DFT results

Ta2SiTe2, ultrathin sheet
functional: PBE
work function φ: 3.9 eV

GeSb2Se4, ultrathin sheet
functional: PBEsol
remark: doubtful: the gap is so narrow that the bands may be crossed or inverted
calculated VBM–CBM gap: 0.0 eV

Ag2Cu3Al3 (C2/m, No. 12)
functional: SCAN
DOS within ~0.2 eV of EF: 0.218 states/eV per atom

Ge2SeTe (P4/mmm, No. 123)
functional: PBEsol
E_f: -0.1 eV/atom

CaVS3 (P4mm), no spin
functional: SCAN
remark: doubtful: it includes the strain energy of another functional's geometry
energy relative to the solution obtained from ferromagnetic initial spins: 266.9 meV per V atom

AlB3P4 (Pmm2, No. 25)
functional: HSEsol
calculated Eg (direct): 0.808 eV

CuAu-type InGaP2
functional: PBEsol
average volume per atom: 23 Å³/atom

SnSb2Te4 (I-4m2, No. 119), 4 GPa
functional: PBE
average volume per atom: 31 Å³/atom
experiment: SnSb2Te4 (R-3m) at ambient pressure: volume = 31.94 Å³/atom (diffraction)

Mo2SSe2Te (P2_1/m, No. 11), +2.4% biaxial strain parallel to (001)
functional: LAK
hole eff. mass (directional harmonic avg.): 0.898 mₑ

TiO2-II (Pbcn, No. 60), -2% strain applied along the [010] axis
functional: r2SCAN
average volume per atom: 10 Å³/atom
experiment: unstrained TiO2 (P42/mnm): volume = 10.41 Å³/atom (diffraction)

Y3Ni6Si2 (Im-3m, No. 229)
functional: PBE
remark: doubtful: the average over energy may be far from the value at the Fermi level itself, and can even change the other way
DOS within ~0.4 eV of EF: 0.763 states/eV per atom

Mg4CBr4 (I4/mmm, No. 139), 6 GPa
functional: r2SCAN
electron effective mass: 0.19 mₑ